Computed values

Task: estimate the r2SCAN shifted to the HSE06 gap result for MgTiIrIn [F-43m].
Answer: long-wavelength refractive index 4.36, high-frequency dielectric constant ε_∞ 19.0, 589 nm refractive index 6.15, energy at which direct absorption first reaches 1 per micrometre 1.68 eV, computed absorption edge offset above E_g 0.44 eV and energy at which direct absorption first reaches 10 per micrometre 1.83 eV

Task: estimate the r2SCAN+rVV10 shifted to the HSE06 gap result for CsRbHfCl6 [P-31c].
Answer: long-wavelength refractive index 1.65, high-frequency dielectric constant ε_∞ 2.71, 589 nm refractive index 1.67, optical anisotropy Δn in the long-wavelength limit 0.012, birefringence Δn at 589 nm 0.012 and reciprocal dispersive power 35

Q: What does r2SCAN shifted to the HSE06 gap give for tetragonal CuPbRb₂F₆ [No. 87]?
A: The long-wavelength refractive index is 1.59, the high-frequency dielectric constant ε_∞ is 2.52, the 589 nm refractive index is 1.61, the optical anisotropy Δn in the long-wavelength limit is 0.044, the birefringence Δn at 589 nm is 0.056 and the reciprocal dispersive power is 35.

Task: estimate the r2SCAN shifted to the HSE06 gap result for HgCr2S4 [Fd-3m].
Answer: long-wavelength refractive index 2.95, high-frequency dielectric constant ε_∞ 8.68, 589 nm refractive index 3.34, energy at which direct absorption first reaches 1 per micrometre 1.24 eV, computed absorption edge offset above E_g 0.23 eV and energy at which direct absorption first reaches 10 per micrometre 2.47 eV
Experiment gives it an electronic permittivity of 7 (normal cubic spinel, ceramic, 300 K, far-infrared reflectivity fit).

Task: estimate the r2SCAN+rVV10 shifted to the HSE06 gap result for CsCdHSe2 [Cmme].
Answer: long-wavelength refractive index 2.29, high-frequency dielectric constant ε_∞ 5.22, 589 nm refractive index 2.42, optical anisotropy Δn in the long-wavelength limit 0.176, birefringence Δn at 589 nm 0.201 and reciprocal dispersive power 12

Q: What does r2SCAN+rVV10 shifted to the HSE06 gap give for tetragonal Re₂K₄OCl₁₀ [No. 139]?
A: The long-wavelength refractive index is 1.91, the high-frequency dielectric constant ε_∞ is 3.65, the 589 nm refractive index is 2.01, the optical anisotropy Δn in the long-wavelength limit is 0.241, the birefringence Δn at 589 nm is 0.392 and the energy at which direct absorption first reaches 1 per micrometre is 3.20 eV.

Task: estimate the r2SCAN shifted to the HSE06 gap result for orthorhombic VNa₅O₅ [No. 57].
Answer: long-wavelength refractive index 1.73, high-frequency dielectric constant ε_∞ 2.99, 589 nm refractive index 1.78, optical anisotropy Δn in the long-wavelength limit 0.017, birefringence Δn at 589 nm 0.022 and reciprocal dispersive power 20

Q: What does r2SCAN+rVV10 shifted to the HSE06 gap give for Sr3OTe2 [C2/c]?
A: The long-wavelength refractive index is 2.21, the high-frequency dielectric constant ε_∞ is 4.90, the 589 nm refractive index is 2.34, the optical anisotropy Δn in the long-wavelength limit is 0.046, the birefringence Δn at 589 nm is 0.059 and the reciprocal dispersive power is 12.